DFT results

formula & space group & system & experimental value & method & remark & theoretical smallest direct gap [eV] \\
\hline
CsKSiF$_6$ & No. 216 & -0.75% uniaxial strain parallel to [110] & - & DFT-PBEsol & - & 7.164 \\
La1 O8 Sc1 Ta2 & Cm, No. 8 & ε_[001] = +0.75%, uniaxial & - & DFT-PBE & - & 3.850 \\
ordered Mg$_{0.5}$Cd$_{0.5}$Al$_{0.5}$Ga$_{1.5}$Se$_4$ & No. 160 & - & - & PBE+D3(BJ) & - & 0.746 \\
TlInS$_2$-II & - & - & TlInS2 (monoclinic layered, C2/c): smallest direct gap = 2.28 eV (300 K, optical measurements) & DFT-PBE & - & 1.133 \\
zinc-blende Si$_{0.5}$Ge$_{0.5}$ & - & at 4 gigapascals & - & DFT-r2SCAN & - & 2.611 \\
HgP2 & P21/c & - & - & DFT-r2SCAN & - & 0.432 \\
PbMg3S4 & R3m & - & - & DFT-PBEsol & - & 1.693 \\
P-AuBr & - & - & - & GW (G0W0@PBEsol) & - & 2.494 \\
cubic K$_2$SnCl$_6$ & No. 225 & (001) plane strained biaxially by +1.5% & - & DFT (LDA) & - & 2.111 \\
Hf1 Sn1 Te4 & I$\bar{4}$, No. 82 & biaxial ε$_{∥}$ = +1.2%, (001) plane & - & PBE0@PBE & - & 1.925 \\
ordered PbZr$_{0.5}$Ti$_{0.5}$O$_3$ & No. 99 & +1.5% [100] uniaxial strain, lateral dimensions fixed & - & DFT-PBE & - & 1.945 \\
ZrGeO$_4$ & No. 65 & at 3 gigapascals & - & HSE06@PBE & - & 3.295 \\
ordered Cd$_{0.2}$Zn$_{0.8}$Te & No. 119 & - & - & DFT-HSE06 & - & 1.799 \\
Pb$_2$BiTaO$_6$ & No. 38 & +2.25% shear, axes [001] and [100] & - & DFT-HSE06 & - & 2.842 \\
Cs2PbGeI6 & P4/mmm & at 1.5 GPa & - & DFT-HSE06 & - & 1.167 \\
YLuSi$_2$O$_7$ & No. 5 & - & - & HSE03 & - & 6.306 \\
WZ GaAs & - & at 2 gigapascals & GaAs (sphalerite, F-43m) at ambient pressure: band gap = 1.43 eV (at Γ) & DFT-HSE06 & - & 1.545 \\
LuNbO$_4$ & No. 115 & at the lattice parameters of ScNbO$_4$ & - & GW (G0W0@PBE) & doubtful: the step to a band edge, which was taken from another method's bands, may not hold here & 1.424 \\
Rb$_2$KInF$_6$ & No. 225 & (001) plane strained biaxially by +3.6% & - & DFT-r2SCAN & - & 6.151 \\
Ruddlesden-Popper Ba$_3$Zr$_2$S$_7$ & No. 139 & - & Ba3Zr2S7 (P42/mnm): band gap = 1.28 eV (single crystal, 295 K, photoluminescence peak) & DFT-PBEsol & - & 0.736 \\
beta-Si$_3$N$_4$ & - & (0001) plane strained biaxially by +1.5% & unstrained Si3N4 (Fd-3m): band gap = 4.85 eV (powder, soft X-ray emission and absorption) & DFT-PBE & - & 4.470 \\
InAlO3 & R32 & - & - & DFT (LDA) & - & 2.456 \\
MgB2Br8 & P-3m1 & at 4 GPa & - & PBE+D3(BJ) & - & 1.615 \\
Tl$_2$LiInCl$_6$ & No. 164 & +2% [0001] uniaxial strain, lateral dimensions fixed & - & DFT-PBEsol & - & 3.421 \\
GaAl$_2$As$_2$Sb & No. 156 & at the lattice parameters of GaAl$_2$P$_2$Sb & - & HSE03 & - & 0.948 \\
Ge2Y2Te5 & P-3m1 & -1.5% uniaxial strain along [1-100], other dimensions held & - & PBE0@PBE & - & 1.859 \\
KAlF$_4$ & No. 119 & +1.5% shear, axes [100] and [001] & - & HSE06+D3(BJ)-ATM & - & 8.611 \\
ordered ScIn$_{0.5}$Ga$_{0.5}$O$_3$ & No. 146 & - & - & DFT (LDA) & - & 3.866 \\
YNbO$_4$ & No. 4 & (100) plane strained biaxially by -2.4% & unstrained YNbO4 (C2/c): band gap = 4.1 eV & HSE06@PBE & - & 4.564 \\
LiBiCl$_6$ & No. 148 & +2% uniaxial strain parallel to [0001] & - & HSE06+D3(BJ) & - & 1.831 \\
YScGaN$_3$ & No. 156 & - & - & RPBE & - & 1.886 \\
ordered Mg$_{0.5}$Cd$_{0.5}$S & No. 166 & (0001) plane strained biaxially by +1.5% & - & DFT (LDA) & - & 1.283 \\